Q: What does LDA give for a V_W[0] center in TaW2N3 (P-6m2, No. 187) (24-atom cell)?
A: The mean density of states in a window of roughly ±0.4 eV centred on E_F is 0.251 states/eV per atom.

Task: estimate the PBE result for the (001) SrLaI4 surface (C2/c, No. 15) (9.3 Å film).
Answer: mean density of states in a window of roughly ±0.2 eV centred on E_F 0.720 states/eV per atom

Task: estimate the vdW-DF-C09 result for the (100) CoNiSi2 surface (Pmn2_1, No. 31) (9.5 Å film).
Answer: mean density of states in a window of roughly ±0.2 eV centred on E_F 0.431 states/eV per atom

Q: What does r²SCAN give for the (100) Au3CuSn4 surface (C2/m, No. 12) (16.1 Å film) (remark: doubtful)?
A: The mean density of states in a window of roughly ±0.2 eV centred on E_F is 0.421 states/eV per atom.

Q: What does PBE give for a P_Al[0] center in ordered In0.5Al0.5P0.5Sb0.5 (P3m1, No. 156) (36-atom cell) (remark: doubtful)?
A: The total spin magnetic moment of the cell is 0.202 μ_B and the maximum atom-resolved spin moment is 0.028 μ_B.

Task: estimate the r²SCAN result for ordered Ge0.5Sn2Si0.5N4 (Pm, No. 6) (remark: doubtful).
Answer: direction-averaged hole mass m_h (harmonic mean) 6.425 m_e

Task: estimate the PBE0@PBE result for the (010) In2GaPAs2 surface (Cm, No. 8) (4.2 Å film).
Answer: ionization potential 6.0 eV

Q: What does LDA give for Hf4CN3 (Cmmm, No. 65)?
A: The mean density of states in a window of roughly ±0.4 eV centred on E_F is 0.248 states/eV per atom.

Q: What does PET-OMat-S (machine-learned potential) give for SnSi2Ge3 (I-4m2, No. 119)?
A: The Voigt–Reuss–Hill shear modulus is 38.64 GPa, the Hill-averaged Young's modulus is 95.36 GPa, the elastic constant C11 is 116.7 GPa, the elastic constant C12 is 21.78 GPa, the elastic constant C13 is 41.26 GPa and the elastic constant C33 is 95.73 GPa.

Task: estimate the r²SCAN result for a 2D slab of InSbSe3 (remark: doubtful).
Answer: ionization potential 6.1 eV

Task: estimate the SevenNet-0 (machine-learned potential) result for YScN2 (P3m1, No. 156).
Answer: Voigt–Reuss–Hill shear modulus 100.5 GPa, Hill-averaged Young's modulus 254.2 GPa, elastic constant C11 312.7 GPa, elastic constant C12 118.9 GPa, elastic constant C13 112.1 GPa and elastic constant C33 315.3 GPa

Q: What does rSCAN give for B1 magnesium selenide?
A: The V/N is 20 Å³/atom.

Task: estimate the MACE-MPA-0 (machine-learned potential) result for Sr2SnTiO6 (P4/mmm, No. 123).
Answer: V/N 13 Å³/atom

Q: What does LAK give for AgAl3 (P4/mmm, No. 123) (under -1% of biaxial strain in the (001) plane)?
A: The mean density of states in a window of roughly ±0.4 eV centred on E_F is 0.319 states/eV per atom.

Q: What does EAM (force field) give for the (11-20) surface of AlCu (R-3m) (5.6 Å film)?
A: The surface energy γ is 1.4 J/m^2.

Q: What does PBEsol give for ordered SrHf0.5Ti0.5O3 (I4/m, No. 87)?
A: The static dielectric constant is 57.
As measured, SrHf0.5Ti0.5O3 (alloy) has a static permittivity of 62.8 (epitaxial film, grown at 750 °C).

Q: What does r²SCAN give for the (010) monoclinic sodium hydroxide surface (P2_1/m, No. 11) (6.8 Å film)?
A: The surface energy γ is 0.5 J/m^2.

Q: What does SevenNet-l3i5 (machine-learned potential) give for Al substituting for Co in V3Co (Pm-3n) (1 in 8)?
A: The substitutional energy is 0.3 eV.

Task: estimate the PBE result for niobium oxide arsenate (NbAsO5) (P4/nmm, No. 129) (remark: doubtful).
Answer: mean bond length at the As site for 4-fold coordination 1.703 Å

Task: estimate the r²SCAN result for a V_N[0] center (next to 3 Nb and 3 Ta) in HfTa2Nb3N6 (Pm, No. 6) (24-atom cell, from the pure elements) (remark: doubtful: it includes the strain energy of another functional's geometry).
Answer: energy of formation 2.9 eV

Q: What does PW91 give for the (11-20) TaNbN surface (P3m1, No. 156) (4.6 Å film) (remark: doubtful: it includes the strain energy of another functional's geometry)?
A: The surface energy γ is 2.7 J/m^2.

Q: What does SCAN give for Si4GeC3 (P-43m)?
A: The mean density of states in a window of roughly ±0.4 eV centred on E_F is 0.105 states/eV per atom.

Task: estimate the PBEsol result for the (100) ordered Si0.5Ge0.5 surface (Pmma, No. 51) (5.9 Å film, hydrogen-capped).
Answer: ionization potential 4.7 eV

Q: What does PBEsol give for t-lanthanum vanadate?
A: The V/N is 15 Å³/atom.
In the lab, LaVO4 (P21/c) shows a volume of 13.90 Å³/atom (293 K, diffraction).